Experiment gives NiWO4 (P2/c) an ordered moment of 2.25 μB (single crystal, for Ni, single-crystal neutron diffraction). r2SCAN gives wolframite NiWO4 a Ni spin magnetic moment ms of 1.64 μ_B.

In experiments on NiO (Fm-3m), the ordered moment is 2 μB (rock salt, for Ni). AM05 predicts that NiO (Fm-3m) has a Ni spin magnetic moment ms of 1.23 μ_B.

HSEsol gives Ni2ZrAl (Fm-3m) a Ni spin magnetic moment ms of 0.37 μ_B.

LAK gives infinite-layer LaNiO2 a Ni spin magnetic moment ms of 1.19 μ_B.

PBE+D3 gives Fe2P-type Ni2P a Ni spin magnetic moment ms of 0.00 μ_B.

r2SCANh predicts that La4Ni3O10 (Cmce) has a Ni spin magnetic moment ms of 1.41 μ_B.

In experiments on NiCl2 (R-3m), the ordered moment is 2.11 μB (for Ni). B3LYP gives CdCl2-type NiCl2 (R-3m) (remark: it relaxed far from the starting structure) a Ni spin magnetic moment ms of 1.65 μ_B.

As measured, Ni2SiO4 (Pnma) has an ordered moment of 2.03 μB (for Ni, 2 K, neutron powder diffraction). r2SCAN+D3 predicts that γ-Ni2SiO4 has a Ni spin magnetic moment ms of 1.65 μ_B.

Measurements on Ni2Mo3O8 (P63mc) find an ordered moment of 1.47 μB (hexagonal, polar honeycomb M2Mo3O8 type, single crystal, for Ni, 2 K, single-crystal neutron diffraction). vdW-DF2 gives Ni2Mo3O8 (P63mc) a Ni spin magnetic moment ms of 1.53 μ_B.

In experiments on Ni2MnIn (Fm-3m), the ordered moment is 0.34 μB (for Ni, 15 K, XMCD) and the ordered moment is 3.7 μB (for Mn, 15 K, XMCD). optB86b-vdW predicts that Heusler Ni2MnIn has a Ni spin magnetic moment ms of 0.33 μ_B and a Mn spin magnetic moment ms of 3.47 μ_B.

PBE gives Heusler Ni2TiAl a Ni spin magnetic moment ms of 0.00 μ_B.

Measurements on NiSO4 (Cmcm) find an ordered moment of 2.1 μB (CrVO4 type, for Ni, neutron diffraction). vdW-DF2 predicts that NiSO4 (Cmcm) has a Ni spin magnetic moment ms of 1.60 μ_B.